Compound  Space group  Case  Theory  Calculated band-gap energy [eV]  measured
LaBi2O4Cl  No. 123  ε_biax = +0.5% in the (001) plane  HSE06 hybrid DFT  2.14  unstrained LaBi2O4Cl (P21/c): band gap = 2.79 eV (powder, optical absorption edge)
In5AlAs2P4  No. 1  ε_biax = +1% in the (010) plane  GGA-PBEsol  0.56  -
CdFeC2O6  No. 148  antiferromagnetic order between adjacent (10-11) planes  HSE06 hybrid DFT  3.39  -
YSc2Al2N5  C2/m  +0.5% biaxial strain in the (001) plane  HSE06 hybrid DFT  1.88  -
Ca3Sb2P  No. 189  -  GGA-PBEsol  0.00  -
Al5B2P2As5  No. 160  ε_biax = +2% in the (0001) plane  HSE06 hybrid DFT  1.01  -
Fe-Sn compound Fe3Sn  No. 194  -  BLYP  0.00  -
lanthanum palladium platinum silicide (La2Pd4Pt2Si)  No. 12  -  vdW-DF3-opt2  0.00  -
Na2LiCoH6  Fm-3m  -  PBEsol+DMFT  2.08  -
VAl2Fe  I4/mmm  -  r2SCAN meta-GGA  0.00  -
silver cadmium chloride (Ag2CdCl4)  No. 12  -  HSE06 hybrid DFT  3.28  -
CIN  P4/nmm  on the lattice of CBrN  optB88-vdW  4.07  -